compound	space group	system	theory	remark	result	experiment
ilmenite-type NaNbO3	R-3	-	Boltzmann equation in r2SCAN	-	wave-like tunneling fraction of the lattice thermal conductivity at 300 K from the Boltzmann transport equation with r2SCAN 7.00 %; max-to-min anisotropy ratio of the phonon thermal conductivity at 300 K from r²SCAN BTE calculations 2.11; minimum over directions of the lattice thermal conductivity κl at 300 K from r2SCAN Boltzmann transport 2.90 W m⁻¹ K⁻¹; average relative linewidth ⟨Γ/ω⟩ at 300 K from the r2SCAN phonon Boltzmann equation 2.60 %; directionally averaged lattice thermal conductivity κL at 300 K from the r2SCAN phonon BTE 5.05 W m⁻¹ K⁻¹; isotropically averaged lattice contribution to the thermal conductivity for a crystallite size of 20 nm at 300 K (DFT, r2SCAN) 2.61 W m⁻¹ K⁻¹	-
monoclinic Mn3Ga4 intermetallic	C2/m	-	r2SCAN+DMFT at 600 K with a fixed double counting, paramagnetic, with an assumed rate for phonons	-	DMFT-calculated specific electrical resistance at 600 K 181 micro-ohm cm; S (DMFT, 600 K) -1 μV/K	-
tetragonal AsCuLuO	P4/nmm	-	r2SCAN	-	magnetic moment per atom 0.00 μ_B/atom	-
Zr2Se2S	C2/m	-	r2SCAN+rVV10	-	cell volume per atom 21.9 Å³/atom	-
orthorhombic niobium osmium boride NbOsB	Pbam	-	r2SCAN	-	shear modulus of elasticity 189 GPa; E-modulus 472 GPa	-
cubic gold thallium telluride Au3Tl2Te2	I213	-	r2SCAN+rVV10	-	crystal density 10.73 g/cm3; E_hull (compound itself excluded from the hull) 25 meV per atom; cohesive energy per atom 3.18 eV/atom; electronic density of states at the Fermi level N(EF) 0.24 per eV per atom	-
Tb2Co3Ge5	Ibam	(121) surface	PBEsol	-	work function Φ 3.36 eV	-
Mg2Zn3Al	R-3m	-	r2SCAN	-	bulk elastic modulus 72 GPa	-
3R-copper gallium oxide	-	-	HSE06	-	calculated energy gap 2.42 eV	band gap = 2.55 eV (powder, optical absorption)
AgCd2GaTe4	I-42m	-	AMSET without the carriers' screening of phonons (r2SCAN's bands fitted to HSE06's, with spin-orbit coupling)	-	AMSET-predicted Seebeck coefficient α at 900 K for 10¹⁹ cm⁻³ electron doping -175 μV/K; intrinsic electron–polar-phonon scattering rate at 900 K 69.2 per ps; Fröhlich scattering fraction for electrons in the impurity-free crystal at 900 K 90 %	-
rhombohedral indium selenide In3Se4	R-3m	wavelength: 633, thickness: 10	PBEsol, for the best-conducting or the mean polarisation	-	threshold energy for interband transitions to give ε″ = 1 (most conductive or averaged polarisation) 0.93 eV	-
LaBiMn4O12	P-31m	temperature: 300	HSE06	-	HSE06-BTE ratio of four-phonon to total scattering for heat-conducting modes at T = 300 K 3.8 %; phonon mean free path at 50% cumulative lattice thermal conductivity at 300 K (BTE, HSE06) 44.9 nm	-
monoclinic TiW4 intermetallic	C2/m	-	r2SCAN	the magnetic order is undecided	maximum local magnetic moment 0.20 Bohr magnetons; μ_0M_s 0.00 T; absolute value of the spin polarization at EF 0.00 %; energy advantage of parallel spin alignment over the best alternative arrangement -3 meV per magnetic atom	-
orthorhombic europium gadolinium sulfide EuGd3S4	Pmmm	-	r2SCAN	-	crystal density 6.95 g/cm3; E_hull (compound itself excluded from the hull) 8 meV per atom; cohesive energy per atom 5.57 eV/atom; electronic density of states at the Fermi level N(EF) 0.45 per eV per atom	-
Ca3PtIn3Ge2	P-62m	-	Ziman's formula (on r2SCAN's electron-phonon coupling, with PBEsol's spin-orbit correction)	-	phonon-limited TCR at 300 K (r2SCAN, including any SOC correction) 0.353 % per K	-
Mg5SeS4	I4/m	temperature: 300	Boltzmann equation in r2SCAN+rVV10	-	directionally averaged lattice thermal conductivity κL at 300 K from the r2SCAN phonon BTE 7.15 W m⁻¹ K⁻¹; minimum over directions of the lattice thermal conductivity κl at 300 K from r2SCAN Boltzmann transport 6.81 W m⁻¹ K⁻¹; max-to-min anisotropy ratio of the phonon thermal conductivity at 300 K from r²SCAN BTE calculations 1.15; average relative linewidth ⟨Γ/ω⟩ at 300 K from the r2SCAN phonon Boltzmann equation 1.67 %; wave-like tunneling fraction of the lattice thermal conductivity at 300 K from the Boltzmann transport equation with r2SCAN 6.31 %	-